ordered Ta0.25Nb0.75C (No. 25), vanadium-on-tantalum substitution, 1 in 4 by PET-OMAD-S (machine-learned potential) => substitution energy 0.5 eV
ordered GeSe0.5S0.5 (No. 6) by LDA (remark: doubtful: it includes the strain energy of another functional's geometry) => E_mix (ref. GeSe and GeS, both R3m) 9.417 meV atom⁻¹
In2GaAs2Sb(11-20) (No. 156), 6.5 Å film by PBE (remark: doubtful: it includes the strain energy of another functional's geometry) => γ_surf 0.4 J m⁻²
NbO2 (No. 12) by r2SCAN => mean density of states in a window of roughly ±0.4 eV centred on EF 0.267 states/eV per atom
Ta2WMoSi8(010) (No. 35), 12.0 Å film by PBE => mean density of states in a window of roughly ±0.2 eV centred on EF 0.464 states/eV per atom
Ta5TiC6 (No. 65), germanium-on-carbon substitution (site 1 of 4), 16.7% Ge by PBEsol => unit-cell parameter a 4.369 Å, unit-cell parameter b 17.08 Å, c lattice constant 4.372 Å, average bond length at the dopant site (6 nearest neighbors) 2.786 Å, atomic volume change ΔΩ/Ω0 25.69 %
ScCd3 (No. 194) by PW91 => mean density of states in a window of roughly ±0.4 eV centred on EF 0.613 states/eV per atom
GaAl5Sb3As3 (No. 6) by SevenNet-l3i5 (machine-learned potential) => volume per atom 27 Å³ per atom
9R Li (R-3m), Sc substituting for Li (site 2 of 2), 1 in 48 by PBEsol => unit-cell parameter a 3.076 Å, c lattice constant 22.41 Å, average bond length at the dopant site (12 nearest neighbors) 3.112 Å, atomic volume change ΔΩ/Ω0 -0.044 %
TiCrS4 (No. 10), sheet, 1 layer by PET-OMat-S (machine-learned potential) (remark: doubtful: it includes the strain energy of another functional's geometry) => formation energy -0.9 eV per atom
HfZrO4 (Pmmn), (010) surface, 7.1 Å film by SevenNet-l3i5 (machine-learned potential) => γ_surf 0.9 J m⁻²
Zn5SSe4 (Cm), neutral Zn vacancy (site 5 of 5), 30-atom cell, from the pure elements by LDA (remark: doubtful: it includes the strain energy of another functional's geometry) => E_f 3.6 eV
ScInGa2O6 (No. 8) by MACE-MPA-0+D3(BJ) (machine-learned potential) => formation energy -2.3 eV per atom
ordered SnS1.5Se0.5 (No. 8), sheet, 1 layer by r2SCAN+D3(BJ) => theoretical direct gap Eg,dir 1.532 eV
Fe2CoNi (No. 123) by MACE-MPA-0 (machine-learned potential) => lowest optical-branch frequency at the BZ center (negative for an imaginary mode) 166.9 cm⁻¹
FeCo2 (No. 164) by PBEsol => volume per atom 11 Å³ per atom
Sc2TaNbO8(001) (No. 71), 3.4 Å film by RPBE => E_vac − E_VBM 6.2 eV
Si4H, sheet, with Br for the outermost H by PBEsol => conduction band minimum below the vacuum level 4.3 eV
fcc Zr(001), 6.8 Å film by PET-MAD-S 1.6 (machine-learned potential) => γ_surf 1.6 J m⁻²; vs observed: Zr (α (hcp), P63/mmc): mean surface energy = 1.9 J/m²
NbWS4 (No. 187), neutral vacancy on the niobium sublattice, 24-atom cell by GFN1-xTB (tight binding) => mean density of states in a window of roughly ±0.4 eV centred on EF 0.489 states/eV per atom
orthorhombic tridymite (SiO2) (No. 20) by PBEsol => volume per atom 15 Å³ per atom; vs observed: volume = 15.08 Å³/atom (diffraction)
MgCdSi2As4 (No. 82) by PBEsol => formation energy -0.2 eV per atom
Si5CGe4 (No. 160) by PET-OMAD-S (machine-learned potential) => lowest optical-branch frequency at the BZ center (negative for an imaginary mode) 55.82 cm⁻¹
BaSrIn2O5 (Cm) by SevenNet-0 (machine-learned potential) => G_VRH 39.88 GPa, polycrystalline Young's modulus (Hill) 105.1 GPa, maximum phonon frequency at Γ (simulation cell) 594.6 cm⁻¹, E_mix (ref. Ba2In2O5 and Sr2In2O5, both Ima2) 10.27 meV atom⁻¹, VRH Poisson's ratio 0.318, aggregate compressional wave velocity VP 5.071 km s⁻¹